PBE predicts that ordered Sn0.6Ge0.2Si0.2 (R3m) (biaxially strained by -2% in the (0001) plane) has a volume of 29.6 Å³ per atom.

PBE predicts that CuTa2 (P4/mmm) has a volume of 18.1 Å³ per atom.

LDA predicts that Al2In4N4AsP (Cm) ([010] axis strained uniaxially by +2%) has a volume of 16.9 Å³ per atom.

PBE predicts that NbZrHfN3 (P-3m1) has a volume of 11.5 Å³ per atom.

PBEsol gives ordered Sc0.5In0.5N (R-3m) (biaxially strained by +1.6% in the (0001) plane) a volume of 12.1 Å³ per atom.

rSCAN gives HgY (Pm-3m) (biaxially strained by -1% in the (001) plane) a volume of 25.3 Å³ per atom. In experiments on unstrained HgY (Pm-3m), the volume is 24.92 Å³/atom (diffraction).

PET-OMat-S (machine-learned potential) predicts that Ni2ScLiO4 (P4/mmm) has a volume of 10.3 Å³ per atom.

PBE predicts that IrLaCsO4 (I4mm) has a volume of 15.3 Å³ per atom.

PBE predicts that SrMnO3 (strontium manganite) (P63/mmc) (spin-paired calculation) has a volume of 12.2 Å³ per atom.

PBEsol predicts that InAu2 (P63/mmc) has a volume of 18.6 Å³ per atom.

PBE gives InAg2 (P63/mmc) a volume of 19.7 Å³ per atom.

MACE-MPA-0+D3(BJ) (machine-learned potential) gives GaSc5N6 (P4/mmm) (biaxially strained by -1% in the (001) plane) a volume of 10.8 Å³ per atom.